compound  symmetry  functional  remark  result  experiment
tetragonal Ce2O2Sn  I4/mmm  r2SCAN  -  maximum local magnetic moment 0.71 μB; saturation magnetization 0.00 T; abs((N_↑ − N_↓)/(N_↑ + N_↓)) at E_F 0.00 %; ferromagnetic stabilization energy relative to the lowest competing magnetic order -14 meV per magnetic atom  -
triclinic S50Ta27  P1  r2SCAN  -  maximum local magnetic moment 0.21 μB; saturation magnetization 0.00 T; abs((N_↑ − N_↓)/(N_↑ + N_↓)) at E_F 0.00 %; ferromagnetic stabilization energy relative to the lowest competing magnetic order -7 meV per magnetic atom  -
Sc3Se  Pnma  r²SCAN+rVV10  -  maximum local magnetic moment 0.23 μB; saturation magnetization 0.00 T; abs((N_↑ − N_↓)/(N_↑ + N_↓)) at E_F 0.00 %; ferromagnetic stabilization energy relative to the lowest competing magnetic order -17 meV per magnetic atom  -
orthorhombic Hf4O32Sr23Ti  Cmmm  r²SCAN0  the magnetic order is undecided  maximum local magnetic moment 1.46 μB; saturation magnetization 0.02 T  -
monoclinic MgMnO5P  Cc  r²SCAN+U  -  maximum local magnetic moment 3.30 μB; saturation magnetization 0.00 T; ferromagnetic stabilization energy relative to the lowest competing magnetic order -1 meV per magnetic atom  -
B2 CoFe  Pm-3m  OFR2  -  maximum local magnetic moment 2.88 μB; saturation magnetization 2.41 T; abs((N_↑ − N_↓)/(N_↑ + N_↓)) at E_F 54 %; ferromagnetic stabilization energy relative to the lowest competing magnetic order 240 meV per magnetic atom  ordered moment = 2.9 μB (for Fe, ordered alloy, neutron diffraction and magnetometer), saturation magnetisation = 2.433 T (wairauite)
tetragonal Ru3Sn  P4/mmm  r2SCAN  the magnetic order is undecided  maximum local magnetic moment 0.47 μB; saturation magnetization 0.00 T; abs((N_↑ − N_↓)/(N_↑ + N_↓)) at E_F 0.00 %; ferromagnetic stabilization energy relative to the lowest competing magnetic order -5 meV per magnetic atom  -
NbV3O8  Cmmm  r²SCAN+U  -  maximum local magnetic moment 1.43 μB; saturation magnetization 0.37 T; ferromagnetic stabilization energy relative to the lowest competing magnetic order 3 meV per magnetic atom  -
monoclinic Ge16NiO56Y15  Cm  r2SCAN  -  maximum local magnetic moment 0.90 μB; saturation magnetization 0.01 T  -
monoclinic CoCuLi2O4  P2/m  r2SCAN  -  maximum local magnetic moment 0.98 μB; saturation magnetization 0.00 T; ferromagnetic stabilization energy relative to the lowest competing magnetic order -9 meV per magnetic atom  -
AgMnF4  P21/c  r2SCAN  the magnetic order is undecided  maximum local magnetic moment 3.26 μB; saturation magnetization 0.60 T; ferromagnetic stabilization energy relative to the lowest competing magnetic order 0.0 meV per magnetic atom  -
rhombohedral BTb  R-3m  r²SCAN+rVV10  4f moments left out; the magnetic order is undecided  maximum local magnetic moment 0.02 μB; saturation magnetization 0.03 T; abs((N_↑ − N_↓)/(N_↑ + N_↓)) at E_F 4 %  -
B2 MnZn  Pm-3m  OFR2  -  maximum local magnetic moment 3.51 μB; saturation magnetization 0.00 T; abs((N_↑ − N_↓)/(N_↑ + N_↓)) at E_F 0.00 %; ferromagnetic stabilization energy relative to the lowest competing magnetic order -8 meV per magnetic atom  Mn0.50Zn0.50 (alloy, β1, CsCl type, Pm-3m): ordered moment = 3.4 μB (for Mn, canted, total Mn moment, neutron diffraction)
rhombohedral I6TiV  R3  r2SCAN  -  maximum local magnetic moment 2.51 μB; saturation magnetization 0.12 T; ferromagnetic stabilization energy relative to the lowest competing magnetic order 3 meV per magnetic atom  -
La3PtSi3  Imm2  r²SCAN+rVV10  the magnetic order is undecided  maximum local magnetic moment 0.10 μB; saturation magnetization 0.04 T; abs((N_↑ − N_↓)/(N_↑ + N_↓)) at E_F 26 %  -
hexagonal Fe3MnTi2  P63/mmc  r2SCAN  -  maximum local magnetic moment 2.87 μB; saturation magnetization 1.00 T; abs((N_↑ − N_↓)/(N_↑ + N_↓)) at E_F 32 %  -
triclinic Mg9O24V10  P-1  r²SCAN+U  -  maximum local magnetic moment 1.56 μB; saturation magnetization 0.00 T; ferromagnetic stabilization energy relative to the lowest competing magnetic order -24 meV per magnetic atom  -
triclinic La17O36RuSn6  P1  r2SCAN  the magnetic order is undecided  maximum local magnetic moment 2.71 μB; saturation magnetization 0.06 T; ferromagnetic stabilization energy relative to the lowest competing magnetic order 0.0 meV per magnetic atom  -
cubic Fe3NW3  Fd-3m  r2SCAN  -  maximum local magnetic moment 2.69 μB; saturation magnetization 1.09 T; abs((N_↑ − N_↓)/(N_↑ + N_↓)) at E_F 1 %; ferromagnetic stabilization energy relative to the lowest competing magnetic order 75 meV per magnetic atom  saturation moment per atom = 0.326 μB (eta-6 carbide type, polycrystal, 5 K, SQUID magnetometry)
B2 HfCo  Pm-3m  r2SCAN  -  maximum local magnetic moment 1.44 μB; saturation magnetization 0.36 T; abs((N_↑ − N_↓)/(N_↑ + N_↓)) at E_F 64 %; ferromagnetic stabilization energy relative to the lowest competing magnetic order 35 meV per magnetic atom  -
cubic BiPtTi6  Pm-3  r2SCAN  the magnetic order is undecided  maximum local magnetic moment 0.29 μB; saturation magnetization 0.00 T; abs((N_↑ − N_↓)/(N_↑ + N_↓)) at E_F 0.00 %; ferromagnetic stabilization energy relative to the lowest competing magnetic order -3 meV per magnetic atom  -
tetragonal AuCs2K2  P4/mmm  r2SCAN  the magnetic order is undecided  maximum local magnetic moment 0.02 μB; saturation magnetization 0.01 T; abs((N_↑ − N_↓)/(N_↑ + N_↓)) at E_F 20 %  -
C15 GdIr2  -  r2SCAN  -  maximum local magnetic moment 7.11 μB; saturation magnetization 1.52 T; abs((N_↑ − N_↓)/(N_↑ + N_↓)) at E_F 14 %; ferromagnetic stabilization energy relative to the lowest competing magnetic order 18 meV per magnetic atom  net moment = 2.33 μB/atom (roughly, by magnetic measurements)
Y36VW5O72  P-1  r2SCAN  the magnetic order is undecided  maximum local magnetic moment 0.03 μB; saturation magnetization 0.01 T; abs((N_↑ − N_↓)/(N_↑ + N_↓)) at E_F 61 %  -